First-principles data

Q: What does DFT-PBEsol give for PdPtRh$_{6}$ (Cmmm, orthorhombic)?
A: The bulk elastic modulus is 284 GPa.

Task: estimate the evGW0@r2SCAN result for Mg2MoO4 (C2/c).
Answer: calculated band gap E$_{g}$ 2.22 eV

Task: estimate the DFT (LDA) result for BiGa$_{3}$PSb (P3m1, trigonal).
Answer: density of states N(E) averaged over approximately E$_{F}$ ± 0.2 eV 0.090 states/eV per atom

Q: What does HSEsol give for MnNi$_{3}$Pd (I4mm, tetragonal)?
A: The density of states N(E) averaged over approximately E$_{F}$ ± 0.2 eV is 0.251 states/eV per atom, the spin polarization near the Fermi level is -17.25 % and the maximum spin magnetic moment on a single atom is 3.880 μB.

Q: What does rVV10 give for C$_{10}$H$_{22}$MgN$_{4}$O$_{16}$P$_{4}$ (P$\bar{1}$, triclinic) (at 4 GPa)?
A: The lattice constant a is 6.939 Å, the b lattice parameter is 8.433 Å, the lattice constant c is 8.907 Å, the calculated density is 2.126 g/cm3, the average nearest-neighbor distance ⟨d$_{NN}$⟩ is 1.184 Å and the minimum first-shell coordination distance d$_{min}$ of O is 0.982 Å.

Q: What does rev-vdW-DF2 give for Hf$_{2}$Se$_{4}$Te$_{2}$Zr (P$\bar{3}$m1, trigonal)?
A: The atomic volume is 26.7 Å³/atom.

Q: What does DFT-r2SCAN give for AlTaO4 (Cmc21)?
A: The calculated density is 6.334 g/cm3, the average nearest-neighbor distance ⟨d$_{NN}$⟩ is 1.835 Å, the lattice constant a is 3.605 Å, the b lattice parameter is 16.03 Å, the lattice constant c is 4.935 Å and the average Al-site bond length (7 nearest neighbors) is 2.213 Å.
Experimentally, AlTaO4 (alumotantite, Pbcn) has a density of 7.47 g/cm³.

Q: What does PET-OMat-S (machine-learned potential) give for KTaO3 (Pm-3m)?
A: The bulk elastic modulus is 185 GPa.
Measurements on it find a bulk modulus of 235 GPa (cubic perovskite, adiabatic).

Task: estimate the RPA@r2SCAN result for W3Ni (Pm-3n) (remark: doubtful: it includes the strain energy of another functional's geometry).
Answer: formation energy per atom 0.19 eV/atom

Task: estimate the DFT-r2SCAN result for CuNi$_{5}$ (P$\bar{6}$m2, hexagonal) (-1.5% biaxial strain in the (0001) plane).
Answer: atomic volume 10.5 Å³/atom

Q: What does TASK give for alpha-cadmium diphosphide (at 1 GPa)?
A: The calculated band gap E$_{g}$ is 2.16 eV.
In experiments on CdP2 (P43212) at ambient pressure, the band gap is 2.06 eV (single crystal, 300 K).

Task: estimate the rev-vdW-DF2 result for GeMg$_{3}$O$_{8}$Sn$_{4}$ (Pm, monoclinic) (at 1.5 GPa).
Answer: lattice constant a 6.215 Å, b lattice parameter 3.371 Å, lattice constant c 11.96 Å, calculated density 4.965 g/cm3, average nearest-neighbor distance ⟨d$_{NN}$⟩ 2.034 Å and minimum first-shell coordination distance d$_{min}$ of Mg 1.930 Å

Task: estimate the LDA+U+SOC result for AsCr$_{2}$ (Fm$\bar{3}$m, cubic) (remark: not the ground state).
Answer: density of states N(E) averaged over approximately E$_{F}$ ± 0.4 eV 0.603 states/eV per atom, maximum spin magnetic moment on a single atom 3.374 μB and magnitude of the largest atomic orbital magnetic moment 0.012 μB
In experiments on AsCr2 (Cu2Sb type, P4/nmm), the ordered moment is 1.34 μB (for Cr, site M(II)).

Task: estimate the PET-OMat-S (machine-learned potential) result for CsNa2SbSe4 (I-42m).
Answer: atomic volume 35.3 Å³/atom

Q: What does DFT-PBEsol give for KRb5Ag2Br4 (C2/m, monoclinic) (uniaxially strained by -2.25% along [100], zero transverse strain)?
A: The calculated direct band gap is 1.960 eV.

Task: estimate the DFT-PBEsol result for Ti3MnPt12 (Im-3m).
Answer: elastic stiffness c44 148.8 GPa, maximum spin magnetic moment on a single atom 4.040 μB, ν$_{VRH}$ 0.303, polycrystalline longitudinal sound velocity 4.837 km/s, polycrystalline transverse sound velocity 2.569 km/s and Debye temperature from elastic constants 348.5 K

Q: What does TASK give for δ-AuSn (P63/mmc) (+1.5% uniaxial strain along [0001], other dimensions held)?
A: The density of states N(E) averaged over approximately E$_{F}$ ± 0.2 eV is 0.297 states/eV per atom and the average Fermi velocity is 13.03 10⁵ m/s.

Q: What does DFT-HSE06 give for InGa6As3Sb4 (R3m)?
A: The calculated band gap E$_{g}$ is 0.00 eV.

Task: estimate the DFT-r2SCAN result for KO$_{6}$PbTi$_{2}$ (C2/c, monoclinic).
Answer: calculated density 4.591 g/cm3, average nearest-neighbor distance ⟨d$_{NN}$⟩ 1.953 Å, lattice constant a 10.70 Å, b lattice parameter 10.11 Å, lattice constant c 6.118 Å and lattice angle β of the conventional cell 106.7 degrees

Q: What does DFT (LDA) give for CuKS$_{3}$U (Cmcm, orthorhombic)?
A: The net magnetization is 0.33 μB per atom.

Task: estimate the MACE-MPA-0 (machine-learned potential) result for HgGaF5 (Immm) (remark: without LO-TO splitting).
Answer: highest optical phonon frequency at Γ 519 cm-1

Q: What does MS-PBEl give for NbTa$_{2}$W$_{8}$ (C2/m, monoclinic)?
A: The density of states N(E) averaged over approximately E$_{F}$ ± 0.4 eV is 0.419 states/eV per atom.

Task: estimate the DFT-PBEsol result for LiNiO2 (C2/c).
Answer: density of states N(E) averaged over approximately E$_{F}$ ± 0.2 eV 0.159 states/eV per atom, spin polarization near the Fermi level 93.38 % and maximum spin magnetic moment on a single atom 0.708 μB

Task: estimate the DFT (LDA) result for As$_{3}$GaIn$_{5}$Sb$_{3}$ (Pmm2, orthorhombic) (-0.75% biaxial strain in the (100) plane).
Answer: calculated band gap E$_{g}$ 0.00 eV

Task: estimate the SevenNet-l3i5 (machine-learned potential) result for AuCoTi$_{6}$ (I4/mmm, tetragonal) (remark: doubtful: it relaxed to a cell whose proportions differ from the given one's by over 8%).
Answer: elastic stiffness c44 21.50 GPa, ν$_{VRH}$ 0.409, polycrystalline longitudinal sound velocity 4.720 km/s, polycrystalline transverse sound velocity 1.852 km/s and Debye temperature from elastic constants 247.3 K

Task: estimate the PET-OMat-S (machine-learned potential) result for Ag$_{2}$CdSe$_{3}$SnTe (Amm2, orthorhombic).
Answer: formation energy per atom -0.29 eV/atom

Task: estimate the DFT-PBEsol result for Ba$_{2}$Lu$_{2}$O$_{5}$ (P4/mmm, tetragonal).
Answer: elastic stiffness c13 62.95 GPa, elastic stiffness c33 131.6 GPa, elastic stiffness c44 40.06 GPa and ν$_{VRH}$ 0.387

Q: What does r2SCAN-L give for Bi$_{2}$FeNb$_{6}$ (P$\bar{6}$2m, hexagonal)?
A: The atomic volume is 19.1 Å³/atom.

Task: estimate the DFT-r2SCAN result for AsHNaSc (P6$_{3}$mc, hexagonal) (on the lattice of NaAlAsH).
Answer: VRH shear modulus G 11.94 GPa, E$_{Hill}$ 33.20 GPa, elastic stiffness c11 79.44 GPa, elastic stiffness c12 51.44 GPa and elastic stiffness c13 51.68 GPa

Q: What does PET-OMat-S (machine-learned potential) give for Cr$_{3}$CuTa$_{2}$ (R$\bar{3}$m, rhombohedral)?
A: The VRH shear modulus G is 83.31 GPa, the E$_{Hill}$ is 221.3 GPa, the elastic stiffness c11 is 333.9 GPa, the elastic stiffness c12 is 190.7 GPa, the elastic stiffness c13 is 131.5 GPa and the elastic stiffness c33 is 362.6 GPa.

Q: What does PET-MAD-S 1.6 (machine-learned potential) give for Al$_{2}$Cu$_{3}$La (P6/mmm, hexagonal)?
A: The formation energy per atom is -0.33 eV/atom.

Task: estimate the PET-OMat-S (machine-learned potential) result for FePd$_{6}$Sb (P4/mmm, tetragonal).
Answer: atomic volume 15.7 Å³/atom